With PBEsol+D3(BJ), we obtain for a sheet of Bi3Se4 a density of states within about 0.2 eV of the Fermi level of 0.321 states/eV per atom.
With MACE-MPA-0 (machine-learned potential), we obtain for hexagonal Cr3Fe3Ge2 (space group P-6m2, hexagonal) (remark: without LO-TO splitting) a top optical phonon of 247 cm-1.
Calculations on orthorhombic Ba2Hf2O5S (space group Pmmm, orthorhombic) (P = 3 GPa) with PBE yield a calculated smallest direct gap of 2.350 eV.
With optB88-vdW, we obtain for orthorhombic RbPbI2Br (space group Pmmm, orthorhombic) (P = 1.5 GPa) a hole mass (harmonic mean over directions) of 0.357 m_e.
Calculations on tetragonal potassium hexachlorostannate with HSE06@PBE yield a calculated band gap of 4.07 eV.
With rev-vdW-DF2, we obtain for orthorhombic SnSiO4 (space group Cmmm, orthorhombic) a hole mass (harmonic mean over directions) of 1.555 m_e.
With LDA, we obtain for monoclinic CoPd2NiGe4 (space group Pm, monoclinic) (P = 12 GPa) a lattice constant a of 5.424 Å, a lattice constant b of 3.311 Å, a lattice constant c of 5.867 Å, a density of 9.786 g/cm³, a mean distance to the nearest neighbour of 2.330 Å and a shortest distance from Co to its first shell of neighbours of 2.314 Å.
Calculations on ZB gallium arsenide with PBE yield a bulk modulus of 63 GPa. In experiments on it, the bulk modulus is 74.66 GPa (298 K, isothermal).
With r2SCAN, we obtain for TiGeSi (space group Fdd2) (+0.8% biaxial strain in the (001) plane) a density of states within about 0.2 eV of the Fermi level of 0.343 states/eV per atom.
Calculations on orthorhombic NbVN2 (space group Pmm2, orthorhombic) with SevenNet-l3i5 (machine-learned potential) yield a lowest optical phonon at the zone centre (negative if imaginary) of -108.6 cm⁻¹.
Calculations on GeFe2O4 (space group I-42m) with PBE (remark: not the ground state) yield a volume of 13.3 Å³/atom. In experiments on GeFe2O4 (Fd-3m), the volume is 10.63 Å³/atom (diffraction).
Calculations on tetragonal CrFeNiCu (space group P4mm, tetragonal) with PW91 yield a volume of 11.5 Å³/atom.
With PET-MAD-S 1.6 (machine-learned potential), we obtain for tetragonal NaBrF (space group I4/mmm, tetragonal) (P = 4.5 GPa) a volume of 17.2 Å³/atom.
With LDA, we obtain for cubic InI (indium(I) iodide) (space group Fm-3m, cubic) (remark: doubtful: it includes the strain energy of another functional's geometry) an energy relative to the Cmcm structure of 55.46 meV/atom.
With PBE+D3(BJ), we obtain for orthorhombic SrCaPI (space group Pmm2, orthorhombic) (remark: without LO-TO splitting) a top optical phonon of 302 cm-1.
With SevenNet-0 (machine-learned potential), we obtain for chalcopyrite-type zinc tin antimonide (ε_biax = +2.4% in the (001) plane, all other strains zero) an energy relative to the unstrained cell of 9.807 meV/atom and a mean in-plane stress, positive in tension of 1.884 GPa.
Calculations on trigonal SiSSe (space group P3m1, trigonal) (cell parameters taken from GeSSe) with HSE06 yield a calculated band gap of 1.45 eV.
Calculations on hcp palladium (shear strain of +2.25% between the [1-100] and [0001] directions) with PBEsol yield a lowest optical phonon at the zone centre (negative if imaginary) of 71.13 cm⁻¹.
With r2SCAN, we obtain for orthorhombic CsHgSe (space group Cmcm, orthorhombic) a density of states within about 0.2 eV of the Fermi level of 1.133 states/eV per atom.
With GW (G₀W₀@PBE), we obtain for trigonal ScInN2 (space group P3m1, trigonal) a calculated band gap of 2.02 eV.
With r2SCAN+rVV10, we obtain for PbSi3C3Sn (space group P3m1) (-0.8% biaxial strain in the (0001) plane) an energy relative to the unstrained cell of 2.640 meV/atom and a mean in-plane stress, positive in tension of -3.460 GPa.
With PBEsol, we obtain for monoclinic Pt4SiGe3 (space group Pm, monoclinic) (-0.5% biaxial strain parallel to (100)) a density of states within about 0.2 eV of the Fermi level of 0.237 states/eV per atom, an energy relative to the unstrained cell of 0.566 meV/atom and a mean in-plane stress, positive in tension of -1.105 GPa.
With GW (G₀W₀@PBE), we obtain for trigonal Y2InGaO6 (space group P-3m1, trigonal) a calculated band gap of 2.23 eV.
With PET-MAD-S 1.6 (machine-learned potential), we obtain for Sr2TlAsI2 (space group P-6m2) (+2.25% biaxial strain in the (0001) plane) (remark: without LO-TO splitting) a top optical phonon of 163 cm-1.
Calculations on hexagonal WMo7N8 (space group P-6m2, hexagonal) (-0.5% strain applied along the [0001] axis) with PBEsol yield a volume of 9.8 Å³/atom.
Calculations on monoclinic TiCoGeSi3 (space group C2, monoclinic) with SevenNet-l3i5 (machine-learned potential) (remark: without LO-TO splitting) yield a top optical phonon of 452 cm-1.
With PBEsol, we obtain for Pt2Si (space group I4/mmm) (-1% biaxial strain in the (001) plane) a lattice constant a of 3.891 Å, a lattice constant c of 6.017 Å, a density of 15.25 g/cm³, a mean distance to the nearest neighbour of 2.459 Å, a shortest distance from Pt to its first shell of neighbours of 2.459 Å and a longest distance from Pt to its first shell of neighbours of 3.009 Å. Experiment gives unstrained Pt2Si (α, ZrH2 type, I4/mmm) a density of 15.196 g/cm³ (at 34 at.% Si, X-ray density). Experiment gives unstrained Pt2Si (I4/mmm) a = 3.948, c = 5.963 Å (diffraction).
With HSE06, we obtain for a two-dimensional crystal of C (carbon) (isotropic in-plane strain of +1.2%) (remark: doubtful) a work function of 4.40 eV.
With r2SCAN+rVV10, we obtain for hexagonal WMo2VSe8 (space group P-6m2, hexagonal) (+1% biaxial strain parallel to (0001)) a net moment of 0.08 μB/atom.
Calculations on Al2NP (space group P3m1) (+2% biaxial strain in the (0001) plane) with r2SCAN yield a volume of 15.4 Å³/atom.
With r2SCAN, we obtain for orthorhombic Ge2ZrSiO6 (space group Amm2, orthorhombic) a density of 4.699 g/cm³, a mean distance to the nearest neighbour of 1.808 Å, a lattice constant a of 7.051 Å, a lattice constant b of 5.688 Å, a lattice constant c of 6.353 Å and a mean distance from the Si site to its 6 nearest neighbours of 2.022 Å.
Calculations on YInN2 (space group C2/m) with SevenNet-0 (machine-learned potential) yield a bulk modulus of 150 GPa.